| compound | space group | case | theory | remark | result | lab value |
|---|---|---|---|---|---|---|
| CdAl3 intermetallic | P-6m2, No. 187 | - | LDA | - | bulk modulus 79 GPa | - |
| ordered Cd0.125Hg0.125Zn0.75S | P3m1, No. 156 | - | PET-OMAD-S (machine-learned potential) | - | elastic stiffness constant C44 22.76 GPa; VRH Poisson's ratio 0.328; longitudinal wave speed cL in a polycrystal 4.682 km s⁻¹; isotropic aggregate VS 2.370 km s⁻¹; ΘD (elastic) 288.7 K | - |
| B32 LiIn | - | - | LDA | - | E_form -0.3 eV per atom | - |
| TaNbCN | Cm | - | LDA | - | density of electronic states g(E) within roughly 0.2 eV on either side of the Fermi level 0.525 states/eV per atom; average Fermi velocity 3.349 10⁵ m/s | - |
| sodium lithium fluoride Na2LiF3 | P-3m1, No. 164 | +2% biaxial strain in the (0001) plane | PBE | without LO-TO splitting | highest-frequency Γ mode without LO–TO splitting 460 cm^-1 | - |
| Br1 Cl1 O5 Pb3 W1 | Cmcm, No. 63 | - | PBE | - | mean atomic volume 20 A^3/atom | - |
| CuO | R-3m | on the lattice of NiO | PBEsol | - | density of electronic states g(E) within roughly 0.4 eV on either side of the Fermi level 0.689 states/eV per atom; highest Γ-point phonon frequency of the simulation cell 426.3 cm^-1 | - |
| baddeleyite-type HfO2 | - | - | HSE06+D3(BJ) | - | computed smallest direct gap 5.722 eV | smallest direct gap 5.61 eV (monoclinic, powder, 300 K, diffuse reflectance) |
| PbCdSSe | P3m1 | - | PBE+D3(BJ) | - | density 6.224 g/cc; ⟨dNN⟩ 2.668 Å; lattice parameter a 4.140 Å; c-axis lattice parameter 15.48 Å; mean distance between the Cd site and its first-shell neighbors 2.527 Å | - |
| O6 Si2 Sn1 | C2, No. 5 | +2% uniaxial strain along [001] | rigid-ion Morse (force field) | doubtful: it relaxed to a cell whose proportions differ from the given one's by over 8% | energy difference ΔE with respect to the unstrained lattice 0.928 meV/atom; stress along the uniaxial loading direction (positive for tension) 0.995 GPa | - |
| scheelite-type AgTcO4 | - | at 3 GPa | HSE06 | - | computed band-gap energy 2.5 eV | - |
| ordered Hf0.75Zr0.25O2 | P-42m, No. 111 | - | PBEsol | - | lattice parameter a 5.036 Å; c-axis lattice parameter 5.142 Å; density 9.610 g/cc; ⟨dNN⟩ 2.057 Å | - |
| Hg1 Pb2 S1 Te2 | P3m1, No. 156 | - | PET-MAD-S 1.6 (machine-learned potential) | without LO-TO splitting | highest-frequency Γ mode without LO–TO splitting 215 cm^-1 | - |
| gallium sulfide GaS | - | 2D form | PBE0 | - | computed band-gap energy 3.9 eV | - |
| sodium lanthanum titanium oxide NaLaTi2O6 | Fm-3m, No. 225 | at 3 GPa | r2SCAN | - | mean atomic volume 11 A^3/atom | - |
| Cu2S | Pn-3m | - | PBE+U | - | bulk modulus 55 GPa | - |
| chromium silicide CrSi | P213, No. 198 | +1% uniaxial strain along [111] | PBE | - | density of electronic states g(E) within roughly 0.2 eV on either side of the Fermi level 1.044 states/eV per atom | - |
| barium mercury oxide BaHgO2 | R-3m, No. 166 | - | SevenNet-l3i5 (machine-learned potential) | - | elastic stiffness constant C44 2.82 GPa | - |
| ordered LiTa0.5Nb0.5O3 | R3, No. 146 | +0.75% biaxial strain in the (10-10) plane | RPBE | - | computed smallest direct gap 4.033 eV | - |
| rocksalt SrS | - | - | AM05 | - | VRH Poisson's ratio 0.228; longitudinal wave speed cL in a polycrystal 5.090 km s⁻¹; isotropic aggregate VS 3.022 km s⁻¹; ΘD (elastic) 331.9 K | - |
| ZnMgBr2I2 | Pmm2 | - | MACE-MPA-0+D3(BJ) (machine-learned potential) | without LO-TO splitting | highest-frequency Γ mode without LO–TO splitting 304 cm^-1 | - |
| Pd1 Ru4 Si1 | P-6m2, No. 187 | - | SevenNet-l3i5 (machine-learned potential) | - | mean atomic volume 14 A^3/atom | - |
| C1 O4 Si1 | P4/nbm, No. 125 | - | LDA | - | computed smallest direct gap 1.230 eV | - |
| Mo4AlS8 | F-43m | - | PBEsol | - | total magnetic moment per atom 0.0 μB per atom | - |